Q: What does DFT (PBE) give for ordered Sc0.75Ga0.25N (space group R-3m) (remark: doubtful: it includes the strain energy of another functional's geometry)?
A: The enthalpy of formation is -1.63 eV/atom.

Task: estimate the DFT (PBEsol) result for Ga2AlSb3 (space group Imm2) (-2% uniaxial strain along [100]).
Answer: calculated VBM–CBM gap 0.41 eV

Task: estimate the PET-OMat-S+D3(BJ) (machine-learned potential) result for In4Te2SeS (space group P3m1).
Answer: enthalpy of formation -0.39 eV/atom

Task: estimate the DFT-LDA result for CSi9 (space group I-4m2) (remark: doubtful).
Answer: DOS near EF (about ±0.2 eV) 0.044 states/eV per atom

Task: estimate the DFT (PBEsol) result for Zr2FeBiTe2 (space group P-4m2) ((001)-plane biaxial strain: -3%).
Answer: out-of-plane strain normal to (001) 2.944 %

Task: estimate the PET-OMat-S (machine-learned potential) result for Ag4CuNiSn2 (space group Pm).
Answer: Hill-averaged shear modulus GH 20.40 GPa and Young's modulus E in the Hill approximation 56.50 GPa

Task: estimate the revPBE+D3(BJ) result for Mg5ZnO6 (space group C2/m) (under biaxial strain of +1.5% in the (010) plane, other dimensions fixed).
Answer: electron effective mass m* 0.32 m_0

Q: What does DFT (PBE) give for gamma-ZrH (under an applied pressure of 3 GPa)?
A: The lattice parameter along the a axis is 3.198 angstrom, the lattice constant c is 4.997 angstrom, the mass per unit volume is 5.993 g cm⁻³, the average nearest-neighbour interatomic distance is 2.029 angstrom, the shortest center-to-vertex distance in the Zr coordination polyhedron is 2.029 angstrom and the maximum first-shell Zr–neighbour separation r_max is 2.029 angstrom.
When ZrH (P42/mmc) at ambient pressure is measured, a = 3.243, c = 4.948 Å (diffraction).

Task: estimate the rigid-ion Morse (force field) result for ordered Mg0.5Zn0.5O (space group R3m).
Answer: elastic modulus C44 29.29 GPa

Task: estimate the SevenNet-0 (machine-learned potential) result for La3AlO6 (space group P3m1).
Answer: lowest zone-center optical phonon frequency (negative if imaginary) -227.5 cm^-1

Task: estimate the DFT (PBEsol) result for B2 MnRh.
Answer: elastic modulus C12 163.3 GPa, elastic modulus C44 123.9 GPa, largest atomic spin magnetic moment 3.385 μB, ν_VRH 0.299, longitudinal sound speed in the polycrystalline material 5.836 km s⁻¹ and transverse elastic wave velocity in the polycrystal 3.123 km s⁻¹
In experiments on MnRh (tetragonal CuAu (L1_0) type, P4/mmm), the ordered moment is 2.3 μB (for Mn, 77 K, neutron diffraction).

Task: estimate the r2SCAN meta-GGA result for Cd3MgS2Se2 (space group Cmm2).
Answer: transverse elastic wave velocity in the polycrystal 1.908 km s⁻¹ and θD from elastic constants 214.9 K

Q: What does LAK give for Ba2ZrTiO6 (space group P4/mmm) (+3% uniaxial strain parallel to [110])?
A: The calculated lowest direct bandgap is 2.923 eV.

Q: What does DFT (PBE) give for Si2TeO3 (space group C2)?
A: The average O-site bond length (2 nearest neighbors) is 1.641 angstrom.

Task: estimate the DFT (PBEsol) result for cristobalite-type BPO4 (space group I-4) (+0.75% biaxial strain in the (001) plane).
Answer: lowest zone-center optical phonon frequency (negative if imaginary) 221.2 cm^-1

Task: estimate the PET-OMat-S (machine-learned potential) result for Ti3MoSi4 (space group Pmmm) ((010)-plane biaxial strain: -1.5%) (remark: without LO-TO splitting).
Answer: maximum zone-center phonon frequency (no LO-TO splitting) 429 cm^-1